We ran DFT-PBE on orthorhombic Pd3Mg (Cmmm) ([001] axis strained by -3.6%, remaining dimensions unchanged) and found that its uniaxial stress, positive in tension is -7.427 GPa.
We ran MACE-MPA-0 (machine-learned potential) on orthorhombic Ti4CN3 (Pmmm) ((001) in-plane biaxial strain of +1.5%) and found that its energy relative to the unstrained cell is 7.967 meV/atom and its mean in-plane stress, positive in tension is 8.597 GPa.
When cubic HgSr (Pm-3m) (with the lattice vectors of CaHg) is calculated with PET-OMAD-S (machine-learned potential), the longitudinal speed of sound in a polycrystal is 3.252 km/s, the transverse speed of sound in a polycrystal is 1.703 km/s and the elastic Debye temperature is 192.2 K.
We ran DFT-PBEsol on D022 Ni3V (1.5 GPa) and found that its theoretical band gap is 0.00 eV.
When monoclinic SnZnN2 (Pm) is calculated with hybrid DFT (HSE06) (remark: doubtful: it includes the strain energy of another functional's geometry), the energy relative to the Pna21 order is 61.08 meV/atom.
We ran PBE+D3(BJ) on rhombohedral WSTe (R3m) (R3m site ordering, fraction of unlike pairs = 55%) and found that its volume is 21.5 Å³ per atom.
When hexagonal SiGe (P-6m2) (-2% uniaxial strain parallel to [11-20]) is calculated with Tersoff (force field), the volume is 21.0 Å³ per atom.
We ran GFN1-xTB (tight binding) on CoNi2Si6 (Cmmm) and found that its energy relative to the I4/mmm order is -0.825 meV/atom.
When rhombohedral RhMo (R-3m) is calculated with DFT (r2SCAN) (remark: doubtful: it includes the strain energy of another functional's geometry), the formation energy is -0.01 eV per atom.
When rhombohedral VNb2HfC4 (R3m) ((0001) in-plane biaxial strain of +1%) is calculated with LAK, the density of states within about 0.2 eV of the Fermi level is 0.399 states/eV per atom.
When tetragonal InSb5Al2N8 (I-4m2) is calculated with PET-OMat-S (machine-learned potential), the volume is 16.1 Å³ per atom.
We ran DFT-PBEsol on hexagonal Fe3GeS4O (P-6m2) ((0001) in-plane biaxial strain of +2.4%) and found that its theoretical band gap is 0.00 eV.
We ran DFT-PBEsol on SnGe3Si2N8 (Pm) (+2.4% uniaxial strain along [100]) and found that its longest distance from Si to its first shell of neighbours is 1.809 Å and its mean transverse strain is -0.906 %.
We ran PET-OMat-S (machine-learned potential) on rhombohedral InSc3Y3N7 (R3m) (biaxially strained by +1.5% in the (0001) plane, cell otherwise fixed) and found that its energy relative to the unstrained cell is 7.515 meV/atom and its mean in-plane stress, positive in tension is 5.984 GPa.
We ran DFT-PBEsol on hcp Sc and found that its volume is 23.6 Å³ per atom. In experiments on it, the volume is 24.97 Å³/atom (diffraction).
We ran DFT-PBE on Pr3CoGe2 (Pnma) and found that its volume is 24.9 Å³ per atom.
We ran rev-vdW-DF2 on GeSn3O4 (P4mm) and found that its formation energy is -1.38 eV per atom.
We ran MEAM (force field) on L12 MnNi3 (Pm-3m) (-2% uniaxial strain along [111]) and found that its volume is 11.2 Å³ per atom. Experimentally, unstrained MnNi3 (Pm-3m) has a volume of 11.60 Å³/atom (diffraction).
We ran DFT-PBEsol on cubic Ge5C3 (P-43m) and found that its lowest optical phonon at the zone centre (negative if imaginary) is 135.4 cm⁻¹.
When hexagonal Mo3TiN4 (P-6m2) is calculated with DFT-PBEsol, the lowest optical phonon at the zone centre (negative if imaginary) is 132.1 cm⁻¹.
We ran DFT (LDA) on Ga5AlP6 (P3m1) (+0.5% biaxial strain in the (0001) plane) and found that its theoretical band gap is 1.10 eV.
We ran DFT-PBEsol on AuAg3Sn4 (Pmma) and found that its volume is 22.5 Å³ per atom.
We ran MACE-MPA-0 (machine-learned potential) on tetragonal SnHfSi2O8 (I-4m2) (remark: without LO-TO splitting) and found that its highest zone-center phonon frequency is 963 cm⁻¹.
When monoclinic NiMnFe2 (P2/m) (with the lattice vectors of Fe2PtNi) is calculated with DFT-PBE, the density of states within about 0.2 eV of the Fermi level is 1.149 states/eV per atom, the mean Fermi velocity is 2.125 10⁵ m/s, the spin polarisation near the Fermi level is -50.43 % and the largest spin moment on one atom is 3.190 μB.